Computed values

[PBE] CaHfO2S in P4/mmm, No. 123: cell length a = 4.076 Å, lattice parameter c = 5.157 Å, density = 5.477 g/cc, average nearest-neighbour interatomic distance = 2.315 Å, shortest center-to-vertex distance in the O coordination polyhedron = 2.038 Å, longest O–X distance (X = first-shell neighbor) = 2.038 Å
[PBEsol] GeSi3O8 in Pmmm: cell length a = 2.734 Å, b-axis lattice constant = 6.004 Å, lattice parameter c = 6.033 Å, density = 4.778 g/cc, average nearest-neighbour interatomic distance = 1.787 Å, shortest center-to-vertex distance in the Ge coordination polyhedron = 1.837 Å
[PBEsol] Be3Al in P-6m2, No. 187: cell length a = 2.478 Å, lattice parameter c = 8.121 Å, density = 2.078 g/cc, average nearest-neighbour interatomic distance = 2.310 Å
[r2SCAN] InGa2P2As in P3m1, No. 156, pressurized to 2 GPa: cell length a = 3.965 Å, lattice parameter c = 9.813 Å, density = 4.862 g/cc, average nearest-neighbour interatomic distance = 2.406 Å, shortest center-to-vertex distance in the Ga coordination polyhedron = 2.348 Å, longest Ga–X distance (X = first-shell neighbor) = 2.416 Å
[PBE] CoPb2TeO6 in Fm-3m, No. 225 (remark: not the ground state): cell length a = 8.064 Å, density = 8.826 g/cc, average nearest-neighbour interatomic distance = 2.141 Å [measured: a = 8.005 Å (diffraction), density 8.994 g/cm³ (cubic, single crystal, X-ray density from cell)]
[PBEsol] GaSe, 2D slab: cell length a = 3.741 Å, average nearest-neighbour interatomic distance = 2.445 Å, thickness t measured between outermost atomic centres = 4.780 Å, shortest center-to-vertex distance in the Se coordination polyhedron = 2.458 Å, longest Se–X distance (X = first-shell neighbor) = 2.458 Å
[PBE+U] Ag7VO6 in R3, No. 146: cell length a = 6.606 Å, lattice parameter c = 17.49 Å
[PBE] defect chalcopyrite ZnIn2Te4: cell length a = 6.249 Å, lattice parameter c = 12.62 Å, density = 5.428 g/cc, average nearest-neighbour interatomic distance = 2.742 Å, shortest center-to-vertex distance in the Te coordination polyhedron = 2.699 Å, longest Te–X distance (X = first-shell neighbor) = 2.852 Å [measured: a = 6.122, c = 12.24 Å (defect chalcopyrite, 298 K), density 5.82 g/cm³ (thiogallate)]
[PBE] Bi7As3 in Cm, No. 8, (010) plane strained biaxially by -2%: cell length a = 8.246 Å, b-axis lattice constant = 4.398 Å, lattice parameter c = 17.58 Å, density = 8.833 g/cc, average nearest-neighbour interatomic distance = 2.865 Å, shortest center-to-vertex distance in the Bi coordination polyhedron = 2.800 Å
[PBEsol] Si2GeO6 in C2, +2.25% biaxial strain in the (001) plane: cell length a = 8.853 Å, b-axis lattice constant = 5.035 Å, lattice parameter c = 5.475 Å, density = 3.059 g/cc, average nearest-neighbour interatomic distance = 1.650 Å, strain perpendicular to the (001) plane = -0.854 %
[PBEsol] Mo2O3S3 in C2/m, at 5 GPa: cell length a = 8.365 Å, b-axis lattice constant = 9.216 Å, lattice parameter c = 3.727 Å, density = 3.884 g/cc, average nearest-neighbour interatomic distance = 2.032 Å, shortest center-to-vertex distance in the O coordination polyhedron = 1.861 Å
[PBE] MnCoC2O6 in R-3, No. 148, (0001) plane strained biaxially by -0.75%: cell length a = 4.709 Å, lattice parameter c = 15.51 Å, density = 3.911 g/cc, average nearest-neighbour interatomic distance = 1.470 Å, shortest center-to-vertex distance in the O coordination polyhedron = 1.299 Å, longest O–X distance (X = first-shell neighbor) = 1.299 Å
[r2SCAN] cubic LaAlO3: cell length a = 3.784 Å, density = 6.556 g/cc, average nearest-neighbour interatomic distance = 2.049 Å, min. NN distance for Al = 1.892 Å [measured: a = 3.79 Å (E2_1 (perovskite type), listed as cubic, diffraction); LaAlO3 (rhombohedral perovskite, R-3c): density 6.51 g/cm³]
[PBE] Hf2ZrTiO8 in C2/m, -1.5% biaxial strain in the (001) plane: cell length a = 9.456 Å, b-axis lattice constant = 6.260 Å, lattice parameter c = 4.913 Å, density = 7.126 g/cc, average nearest-neighbour interatomic distance = 2.019 Å, shortest center-to-vertex distance in the Hf coordination polyhedron = 2.055 Å
[PBE] InSbTe3 in Immm, No. 71, pressurized to 2 GPa: cell length a = 4.352 Å, b-axis lattice constant = 6.197 Å, lattice parameter c = 22.70 Å, density = 6.721 g/cc, average nearest-neighbour interatomic distance = 3.051 Å, shortest center-to-vertex distance in the Te coordination polyhedron = 2.996 Å
[PBE] Tm2Os3Co10 in P4/mbm, No. 127: cell length a = 8.111 Å, lattice parameter c = 6.390 Å